Task: estimate the rVV10 result for substitutional cobalt on the mercury site in hexagonal mercuric oxide (sublattice concentration 1/12) (remark: doubtful: the moment doesn't fit the electron count, so bands are partly filled on this k-mesh).
Answer: computed largest eigenvalue gap in the neighborhood of the Fermi level 0.316 eV and computed E_LUMO − E_HOMO 0.000 eV
In the lab, undoped HgO (Pnma) shows a band gap of 2.2 eV (at an unstated temperature).

Q: What does mBEEF give for a (0 0 1)-oriented surface of HfPtGe (Pnma, No. 62) (d_slab = 19.1 Å)?
A: The workfunction is 4.3 eV.

Task: estimate the DFT-r2SCAN result for a (11-20)-oriented surface of Cs₄ZnAs₂ (R-3m, No. 166) (d_slab = 12.3 Å).
Answer: surface energy σ 0.2 J/m²

Q: What does TPSS give for a neutral Te-on-Pb antisite (next to 6 Se) in Pb8SSe6Te (Cmmm) (32-atom cell) (remark: doubtful)?
A: The net μ_spin per cell is 0.445 μ_B and the largest local spin magnetic moment μ_spin is 0.152 μ_B.

Task: estimate the DFT-PBEsol result for a (11-20)-oriented surface of CoNi₃Cu₃ (R3m, No. 160) (d_slab = 3.7 Å).
Answer: surface energy σ 2.4 J/m²

Task: estimate the DFT-r2SCAN result for Zr6GeSb2 (P-62m).
Answer: mean atomic volume 22 Å³/atom

Q: What does DFT (LDA) give for In₃GaTe₄ (R-3m, No. 166)?
A: The density of states within about 0.2 eV of the Fermi energy is 0.391 states/eV per atom.

Q: What does DFT-PBEsol give for a neutral Pd vacancy in RaPdO2 (Cmcm) (32-atom cell) (remark: doubtful: the moment doesn't fit the electron count, so bands are partly filled on this k-mesh)?
A: The computed largest eigenvalue gap in the neighborhood of the Fermi level is 0.890 eV and the computed E_LUMO − E_HOMO is 0.000 eV.

Task: estimate the DFT-r2SCAN result for the (010) surface of Na3SbCo2O6 (C2/m) (4.5 Å film) (remark: doubtful: the run may have ended in a false, metastable or unconverged electronic or spin state).
Answer: surface energy σ 0.9 J/m²

Task: estimate the BEEF-vdW result for neutral titanium on the zirconium site in a sheet of Zr₂TiTe₆ (27-atom supercell, elemental reference states) (remark: doubtful: it includes the strain energy of another functional's geometry).
Answer: E_f 0.6 eV

Task: estimate the DFT-r2SCAN result for a (1 0 0)-oriented surface of Co₃Ga₂Ge₂ (Immm, No. 71) (d_slab = 5.8 Å).
Answer: density of states within about 0.2 eV of the Fermi energy 0.874 states/eV per atom

Q: What does evGW0@r2SCAN give for Si substituting for Sn in SrSnO3 (R-3c) (1 in 8)?
A: The computed largest eigenvalue gap in the neighborhood of the Fermi level is 3.848 eV and the computed E_LUMO − E_HOMO is 3.848 eV.
Measurements on SrSnO3 (Pnma) find an optical gap of 3.88 eV (298 K, direct allowed transition, undoped, UV-visible absorption).

Q: What does DFT-r2SCAN give for Sn substituting for V in Sc3VO7 (C2221) (1 in 4)?
A: The cell parameter a is 7.134 Å, the cell length b is 9.813 Å, the c lattice constant is 6.963 Å, the average distance from the dopant site to its 6 nearest neighbors is 2.021 Å and the relative change in mean atomic volume is 1.458 %.

Q: What does DFT-PBEsol give for neutral zinc on the tantalum site in Ta₂FeIr₂NiZn₂ (P-4m2, No. 115) (32-atom simulation cell)?
A: The density of states within about 0.4 eV of the Fermi energy is 0.525 states/eV per atom, the spin polarization near E_F is -13.45 %, the net μ_spin per cell is 1.761 μ_B and the largest local spin magnetic moment μ_spin is 1.245 μ_B.

Task: estimate the r2SCAN-L result for Ta₂Ti₃WRu₆ (Immm, No. 71).
Answer: density of states within about 0.4 eV of the Fermi energy 0.695 states/eV per atom

Task: estimate the r2SCAN+SOC result for a (11-20)-oriented surface of La₂AgSi₃ (P-6m2, No. 187) (d_slab = 4.2 Å).
Answer: workfunction 3.3 eV